DFT results

LuNbO4 [P-4m2] (at 10 GPa) was studied in HSE06, where its calculated band gap equals 2.92 eV.

La4Rh3 [I-43d] (+0.5% biaxial strain in the (110) plane) was studied in PBE, where its volume equals 26.4 Å³ per atom. Experimentally, unstrained La4Rh3 (I-43d) has a volume of 25.70 Å³/atom (diffraction).

Within MACE-MPA-0 (machine-learned potential), BaHfO₆SrZr [F4̄3m] is found to have a volume of 14.8 Å³ per atom.

GeSc₄Te₇ [P3̄m1] was studied in vdW-DF-cx, where its calculated band gap equals 0.40 eV.

Within PBE, CoNi₂RuSi₈ [Cmmm] (+0.75% biaxial strain parallel to (001)) is found to have a density of states within about 0.4 eV of the Fermi level of 0.283 states/eV per atom, an energy relative to the unstrained cell of 0.956 meV/atom and a mean in-plane stress, positive in tension of 1.638 GPa.

Within r2SCAN+D4, Bi5Sb3 [R3m] is found to have a shear modulus (Hill average) of 18.97 GPa, a Young's modulus (Hill average) of 48.22 GPa, an elastic constant C11 of 84.41 GPa, an elastic constant C12 of 27.75 GPa, an elastic constant C13 of 22.34 GPa and an elastic constant C33 of 34.77 GPa.

Within SevenNet-0 (machine-learned potential), B₄InZn [Pmmm] (remark: doubtful: it relaxed to a cell whose proportions differ from the given one's by over 8%) is found to have a formation energy of 0.39 eV per atom.

NbSn3S7Se [P3m1] (on the lattice of NbMo3S7Se) was studied in PBEsol, where its density of states within about 0.4 eV of the Fermi level equals 0.468 states/eV per atom.

Within PBE+U, AlCoF₆Tl [P321] is found to have a volume of 14.1 Å³ per atom.

Within LDA, monoclinic InSe [C2/m] is found to have a bulk modulus of 34 GPa. Experimentally, InSe (C2/m) has a bulk modulus of 44 GPa (equation-of-state fit).

Within PBEsol, Sn3SiO8 [R-3] (+1% biaxial strain in the (0001) plane) (remark: doubtful) is found to have a hole mass (harmonic mean over directions) of 2.056 m_e.

NbS₇SeW₃ [Pm] was studied in PBEsol (remark: doubtful: it includes the strain energy of another functional's geometry), where its formation energy equals -0.93 eV per atom.

Within PBE, CuAu-ordered AlGaN₂ is found to have a lowest optical phonon at the zone centre (negative if imaginary) of 249.9 cm⁻¹, a mean electronic relative permittivity of 5.225, a long-wavelength refractive index (mean over directions) of 2.286 and a birefringence (extraordinary less ordinary index) of -0.004. Experimentally, Al0.5Ga0.5N (alloy, P63mc) has an electronic permittivity of 4.4 (film, in the basal plane, infrared ellipsometry).

GeSSn₂Te₂ [P3m1] was studied in HSE06@PBE (remark: doubtful: the step to a band edge, which was taken from another method's bands, may not hold here), where its calculated smallest direct gap equals 0.386 eV.

An isolated sheet of cesium fluoride (CsF) (lattice parameters set to TlF values) was studied in PBEsol, where its mean electron effective mass equals 0.93 electron masses.

LiZn [R3̄m] was studied in PBE+D3, where its density of states within about 0.2 eV of the Fermi level equals 0.318 states/eV per atom.